Calculations on sodium substituting for hafnium (NaHf) in ordered Hf$_{0.5}$Zr$_{0.5}$Ta$_2$ (space group #216) (on 1 of 4 sublattice sites) with DFT-PBEsol yield an average DOS within approximately ±0.4 eV of the Fermi level of 1.342 states/eV per atom.

Calculations on a (100)-oriented LaAg$_2$SnGe surface (space group #107) (slab thickness = 8.8 Å) with DFT (r2SCAN) yield a vacuum work function of 3.5 eV.

Calculations on a (001)-oriented monoclinic LaTaO$_4$ surface (slab thickness = 3.8 Å) with DFT-PBEsol yield an EA of 1.7 eV.

With hybrid DFT (HSE06), we obtain for a (001)-oriented Ir$_2$Ni$_8$Zn surface (space group #12) (slab thickness = 10.9 Å) (remark: doubtful: it includes the strain energy of another functional's geometry) an E$_{surf}$ of 0.8 J/m^2.

Calculations on V$_3$W$_2$Al (space group #123) with DFT-PBEsol yield an average DOS within approximately ±0.2 eV of the Fermi level of 0.754 states/eV per atom, a shear modulus (VRH average) of 88.28 GPa, a Young's modulus E in the Hill approximation of 232.4 GPa, an elastic modulus C$_{11}$ of 360.5 GPa, an elastic modulus C$_{12}$ of 159.4 GPa and an elastic modulus C$_{13}$ of 135.8 GPa.

With DFT-PBEsol, we obtain for HfTiZrNi4Si4 (space group Imm2) a ΔE$_f$ of -0.9 eV/atom.

With DFT (r2SCAN), we obtain for a neutral vacancy on the nickel sublattice (VNi) in Ti$_2$CoNi$_2$Si$_4$ (space group #164) (calculated in a cell of 36 atoms) an average DOS within approximately ±0.4 eV of the Fermi level of 0.473 states/eV per atom.

Calculations on a 2D form of ReSeTe (space group #2) (1L) with rVV10 yield an EA of 3.9 eV.

Calculations on Al2S2Se (space group I41md) with B3PW91 yield a calculated maximum gap around the Fermi energy of 4.285 eV and a calculated HOMO-LUMO gap of 4.285 eV.

With LDA (VWN), we obtain for a (010)-oriented slab of MoCr (roughly 11 Å in thickness, a {110} face of the cubic parent, outermost chromium substituted with titanium) an average DOS within approximately ±0.2 eV of the Fermi level of 0.873 states/eV per atom.

With vdW-DF-C09, we obtain for zinc substituting for aluminum (ZnAl) in Mg$_4$AlSn (space group #123) (on 1 of 4 sublattice sites) an average DOS within approximately ±0.4 eV of the Fermi level of 0.340 states/eV per atom.

With DFT (r2SCAN), we obtain for a (110)-oriented PdNiZnIn surface (space group #216) (slab thickness = 8.7 Å) an average distance from each atom to its closest neighbor of 2.581 angstrom, a distance between the top and bottom atomic planes of the slab of 7.242 angstrom and a minimum interatomic distance of 2.502 angstrom.

Calculations on Li$_2$MgZrSe$_4$ (space group #10) with DFT (LDA) yield an effective mass of electrons of 0.32 m_e.

Calculations on a neutral Y-on-Sn antisite in Y6CoSn2 (space group P31m) (27-atom cell, from the pure elements) with PET-OMat-S (machine-learned potential) (remark: doubtful: it relaxed to a cell whose proportions differ from the given one's by over 8%) yield an energy of formation of 2.0 eV.

Calculations on hafnium substituting for tantalum (HfTa) in TaWMo$_4$Al$_2$ (space group #166) (on 1 of 4 sublattice sites) with r²SCAN+SOC yield an average DOS within approximately ±0.4 eV of the Fermi level of 0.912 states/eV per atom.

With N12, we obtain for the (110) surface of YAg2Al2 (space group P4/nmm) (6.4 Å film) a vacuum work function of 3.7 eV.

With r²SCAN+rVV10, we obtain for iodine substituting for selenium (ISe) (site 2 of 4) in Ta$_2$WSe$_4$Te$_2$ (space group #156) (on 1 of 16 sublattice sites) (remark: doubtful: the cells may differ in a second way, such as a distortion that only some of them made, so their differences needn't come from the stated change) an average DOS within approximately ±0.4 eV of the Fermi level of 0.405 states/eV per atom.

With DFT (r2SCAN), we obtain for a neutral vacancy on the gold sublattice (VAu) in K$_3$AuSn$_4$ (space group #59) (calculated in a cell of 32 atoms) an average outward displacement of the defect's nearest neighbors of -0.013 angstrom and a greatest distance moved by any host atom of 0.146 angstrom.

Calculations on P substituting for O (3-fold site) in GdNbO4 (space group C2/c) (1 in 16) with hybrid DFT (HSE06) yield a calculated HOMO-LUMO gap of 1.407 eV and a maximum atom-resolved spin moment of 6.879 Bohr magnetons.

Calculations on a 2D form of PtNb$_2$S$_6$ with HSE03 (remark: doubtful) yield a vacuum work function of 5.8 eV.

With SG4, we obtain for Mo$_2$Al$_2$B$_7$C (space group #42) (far configuration) (remark: doubtful: it includes the strain energy of another functional's geometry) a pair interaction energy E$_{int}$ (negative values indicate attraction) of -0.106 eV.

With DFT (LDA), we obtain for a (101)-oriented PbSnSe$_2$ surface (space group #129) (slab thickness = 8.0 Å) an ionization potential of 4.6 eV.

Calculations on Ge substituting for In in Pd3Cu3In2 (space group Pmmm) (1 in 8) with DFT-PBEsol yield an average DOS within approximately ±0.4 eV of the Fermi level of 0.335 states/eV per atom.

Calculations on Pb substituting for Ga in TiNbGaAl (space group Pmmm) (1 in 8) with DFT (r2SCAN) yield a unit-cell parameter a of 3.924 angstrom, a b of 4.048 angstrom, a unit-cell parameter c of 4.104 angstrom, a ⟨d⟩ from the doped site to its 12 NNs of 2.925 angstrom and a lattice volume change on a per-atom basis of 1.849 %.

With hybrid DFT (HSE06), we obtain for a (11$\bar{2}$0)-oriented CeTi$_2$O$_6$ surface (space group #162) (slab thickness = 5.1 Å) an average distance from each atom to its closest neighbor of 1.859 angstrom, a distance between the top and bottom atomic planes of the slab of 4.021 angstrom and a minimum interatomic distance of 1.796 angstrom.

Calculations on the (11-20) surface of LiCaSn (space group P-6m2) (7.3 Å film) with WC yield a vacuum work function of 3.0 eV.

Calculations on a neutral Pt-on-Ag antisite in ZrPt6Ag (space group P4/mmm) (32-atom cell) with hybrid DFT (HSE06) yield an average DOS within approximately ±0.4 eV of the Fermi level of 0.633 states/eV per atom.

With optB86b-vdW, we obtain for Cd substituting for Al in Sr3AlO4F (space group I4/mcm) (1 in 4) a cell spin magnetic moment of 1.002 Bohr magnetons and a maximum atom-resolved spin moment of 0.171 Bohr magnetons.

With N12, we obtain for Cd2Pt3Si (space group R-3m) (remark: doubtful: the average over energy may be far from the value at the Fermi level itself, and can even change the other way) an average DOS within approximately ±0.4 eV of the Fermi level of 0.275 states/eV per atom.

With hybrid DFT (HSE06), we obtain for γ-MnO$_2$ (space group #12) (remark: not the ground state) a calculated energy gap of 2.4 eV. In the lab, MnO2 (P42/mnm) shows a band gap of 0.26 eV (powder).

Calculations on a neutral Rh interstitial in Ba5Rh2Au (space group Fmmm) (32-atom cell, from the pure elements) with PET-OMAD-S (machine-learned potential) yield an energy of formation of 0.9 eV.

Calculations on a (11$\bar{2}$0)-oriented Ca$_2$MgIn$_6$ surface (space group #164) (slab thickness = 9.6 Å) with hybrid DFT (HSE06) (remark: doubtful: it includes the strain energy of another functional's geometry) yield an E$_{surf}$ of 0.7 J/m^2.